| compound | symmetry | theory | remark | result | experiment |
|---|---|---|---|---|---|
| technetium | Im-3m | DFT-r2SCAN | - | net magnetic moment 0.0 μB/atom | - |
| Tl2HfF6 | P-3m1 | r2SCAN+rVV10 | - | net magnetic moment 0.0 μB/atom | - |
| SrIr2As2 | I4/mmm | DFT-r2SCAN | - | volume 20 Å³/atom | - |
| K2LiNbO4 | Cmc21 | DFT-r2SCAN | - | density 2.94 g/cm³; energy above competing phases 34 meV/atom; cohesive energy 5.07 eV/atom | - |
| beta-lithium nitride | - | DFT-r2SCAN | - | density 1.72 g/cm³; energy above competing phases 8 meV/atom; cohesive energy 2.82 eV/atom | Li3N (hexagonal, P6/mmm): density 1.27 g/cm³ (298 K) |
| Na3AlCr2O6 | Cm | DFT-PBE | - | largest atomic moment 2.35 μB; magnetisation 0.00 T; lead of parallel spins over the best other order -73 meV per magnetic atom | - |
| Pt4S3Br2 | I-4m2 | HSE06+D3 | - | formation energy -0.5 eV/atom | - |
| Sc2CrNbN4 | P63/mmc | DFT-r2SCAN | - | net magnetic moment 0.0 μB/atom | - |
| LuCuTe2 | P3m1 | DFT-HSE06 | - | theoretical band gap 1.2 eV | - |
| MgV2Cl6 | R3 | r2SCAN+U | - | density 2.86 g/cm³ | - |
| ZrPd2Zn | Fm-3m | DFT-PBE | - | net magnetic moment 0.0 μB/atom | - |
| Li4Mg3HgAs4 | P-43m | DFT-PBEsol | - | volume 20 Å³/atom | - |
| Br2O | I41/amd | r2SCAN+D4 | - | volume 24 Å³/atom | - |
| Sr2CoMnO5 | Pmc21 | DFT-r2SCAN | - | net magnetic moment 0.0 μB/atom | - |
| NiTaO4 | P21/c | r2SCAN+U | - | volume 11 Å³/atom | - |
| Na2ZnS2 | P42/mcm | DFT-HSE06 | - | volume 21 Å³/atom | - |
| bismuth selenoiodide | Pnma | DFT-HSE06 | - | theoretical band gap 2.1 eV | band gap 1.31 eV (single crystal, optical measurement) |
| Ho3Al10 | Immm | DFT-PBE | - | density 5.00 g/cm³; energy above competing phases 45 meV/atom; states at Fermi level 0.30 per eV per atom | - |
| CoSc4Cl5 | C2/m | DFT-r2SCAN | - | density 3.12 g/cm³; energy above competing phases 20 meV/atom; cohesive energy 4.48 eV/atom | - |
| RaInAlTe4 | I-4 | HSE06+D3 | - | volume 36 Å³/atom | - |
| La3O4I | P4/mmm | DFT-HSE06 | - | theoretical band gap 4.0 eV | - |
| CaBi2SeS3 | R3m | r2SCAN with spin-orbit coupling | - | spin splitting at the valence edge in r2SCAN 0.000 meV; Rashba coefficient of the valence edge in r2SCAN 0.13 eV Å; share of the valence edge's spins on one axis in r2SCAN 50 %; overall share of the valence edge's spins on one axis in r2SCAN 50 %; spin splitting at the conduction edge in r2SCAN 34 meV | - |
| CrB-type ZrPt | - | DFT-r2SCAN | - | volume 19 Å³/atom | ZrPt (Pm-3m): volume 18.13 Å³/atom (diffraction) |
| TaNiB | Pnma | DFT-PBE | - | net magnetic moment 0.0 μB/atom | - |
| KBa2Nb3O10 | I4mm | DFT-r2SCAN | - | volume 15 Å³/atom | - |
| koechlinite (Bi2MoO6) | - | r2SCAN+rVV10 | - | density 8.36 g/cm³; energy above competing phases -32 meV/atom; cohesive energy 4.94 eV/atom | density 8.26 g/cm³ (γ, observed density) |
| K3Ag2Au7Se6 | C2/m | DFT-HSE06 | - | theoretical band gap 2.4 eV | - |
| ZnNi2O4 | I41/amd | DFT-PBE | - | net magnetic moment 0.3 μB/atom | - |
| CaV2O5 | Cmcm | DFT-r2SCAN | - | largest atomic moment 0.70 μB; magnetisation 0.00 T; lead of parallel spins over the best other order -8.5 meV per magnetic atom | - |
| EuTmCuTe3 | Cmcm | DFT-PBE | 4f moments left out | net magnetic moment 1.2 μB/atom | - |
| LiCa10Al | I4/mmm | DFT-r2SCAN | - | formation energy 0.0 eV/atom | - |
| LiLuCr2O8 | I-4 | DFT-r2SCAN | - | net magnetic moment 0.0 μB/atom | - |